Calculated properties

formula	space group	case	method	remark	result	expt.
Ag$_4$PbP$_{10}$	R3m	-	PET-MAD-S 1.6 (machine-learned potential)	-	bulk modulus B 59 GPa	-
Pd4C	Pm-3m	-	r²SCAN	-	average volume per atom 13.8 A^3/atom	-
tetragonal BaTiO$_3$	-	+2.4% isotropic strain within the (100) plane	PW91	-	calculated energy band gap 1.77 eV	unstrained BaTiO3 (perovskite, P4mm): band gap 3.3 eV (approximate)
Li$_2$InPb	Fm-3m	-	LDA	doubtful	electronic density of states near the Fermi level (within about 0.2 eV) 0.403 states/eV per atom; avg. Fermi velocity v$_F$ 10.30 10⁵ m/s	-
ordered WSe$_{0.25}$S$_{1.75}$	Cm	-2.4% isotropic strain within the (100) plane	PBE+D3(BJ)	doubtful	average electron effective mass 0.43 m₀	-
Mn$_2$AlB$_2$ MAB phase	-	uniaxial strain ∥ [100]: +2.4%	r²SCAN	-	calculated energy band gap 0.00 eV	unstrained Mn2AlB2 (Cmmm): band gap 0 eV (metallic, no gap)
Pb2HfRuO6	I4mm, no. 107	-	SevenNet-0 (machine-learned potential)	without LO-TO splitting	maximum zone-center phonon frequency (no LO-TO splitting) 731 cm⁻¹	-
CoPtCu$_2$	P4mm	-	MACE-MPA-0 (machine-learned potential)	-	wavenumber of the lowest-lying optical phonon at the Brillouin zone centre (negative if imaginary) 100.1 cm⁻¹	-
CeZnSbO	P4/nmm	-	LDA	-	magnetic moment per atom 0.24 Bohr magnetons per atom	-
Hf2SnS3Se3	-	sheet, +3% biaxial strain in its plane	GGA-PBEsol	-	direction-averaged hole mass m$_h$ (harmonic mean) 0.254 m₀	-
In$_8$Te$_2$Se$_5$S	-	two-dimensional crystal	GGA-PBEsol	-	average electron effective mass 0.17 m₀	-
PbCaHf$_2$O$_6$	P4/mmm	-	LDA	doubtful	direction-averaged hole mass m$_h$ (harmonic mean) 1.861 m₀	-
inverse perovskite LiBaH$_3$	-	-	GW (G0W0 from PBEsol)	-	calculated energy band gap 3.87 eV	-
Ru2GeSi	P4/mmm	-	revTPSS	-	electronic density of states near the Fermi level (within about 0.2 eV) 0.164 states/eV per atom	-
LiCaHSiO4	P21	-	revPBE	doubtful: it includes the strain energy of another functional's geometry	formation energy -2.35 eV/atom	-
CdBe3S2Se2	P3m1	-	GGA-PBE	-	average volume per atom 18.6 A^3/atom	-
Mg$_3$Mn$_6$Ge$_5$	P6$_3$/m	-	GGA-PBE	-	formation energy 0.02 eV/atom	-
Mo$_3$SnTe$_8$	P-6m2	-	r2SCAN+rVV10	-	average volume per atom 27.0 A^3/atom	-
Ga$_5$InN$_6$	P3m1	-	GGA-PBE	-	formation energy -0.31 eV/atom	-
NbSnC$_2$	P-3m1	-	PET-OMAD-S (machine-learned potential)	-	average volume per atom 14.4 A^3/atom	-
MgTiO$_3$	P4mm	-	MACE-MPA-0+D3(BJ) (machine-learned potential)	doubtful: the cell is unstable against strain in DFT	elastic stiffness coefficient c$_{11}$ 172.3 GPa; elastic stiffness coefficient c$_{12}$ 40.14 GPa; elastic stiffness coefficient c$_{13}$ 42.43 GPa; elastic stiffness coefficient c$_{33}$ 96.87 GPa; elastic stiffness coefficient c$_{44}$ -85.04 GPa	-
La2LuAl3O9	P-3m1	-	r2SCAN+rVV10	-	average electron effective mass 0.52 m₀	-
BaAlGe	P-6m2	-	PBEsol+D3(BJ)	without LO-TO splitting	maximum zone-center phonon frequency (no LO-TO splitting) 357 cm⁻¹	-
tetragonal GeO$_2$	-	-	r²SCAN	-	average volume per atom 9.3 A^3/atom	volume 9.26 Å³/atom (diffraction)
Ge3Si5	Cmm2	+1.6% uniaxial strain along [010]	LDA	-	calculated energy band gap 0.39 eV	-
Bi2FeAlO6	R3	-	SCAN	-	maximum spin magnetic moment on a single atom 4.106 Bohr magnetons	-
GeBi$_2$S$_2$Te$_2$	-	two-dimensional crystal, uniaxial strain of +3.2% in the sheet plane, transverse to the shortest primitive vector, no Poisson relaxation	GGA-PBEsol	doubtful	electron affinity 4.95 eV	-
CaH2O2	-	sheet	GGA-PBE	-	electron affinity 1.21 eV	-
MgAl$_2$O$_4$	Imma	-1.2% isotropic strain within the (010) plane	PET-OMat-S (machine-learned potential)	-	wavenumber of the lowest-lying optical phonon at the Brillouin zone centre (negative if imaginary) 225.3 cm⁻¹	-
BaAl2ZrO6	R32	at 6 GPa	HSEsol	-	calculated energy band gap 4.51 eV	-
Zn2HfSnO6	R3	-	MACE-MPA-0 (machine-learned potential)	-	average volume per atom 11.9 A^3/atom	-
monoclinic TaTe$_2$	C2/m	uniaxial strain ∥ [100]: -4.5%	PBE+D3(BJ)	-	electronic density of states near the Fermi level (within about 0.2 eV) 0.348 states/eV per atom; strain energy E$_s$ 11.80 meV atom⁻¹; uniaxial stress σ (positive in tension) -3.574 GPa	-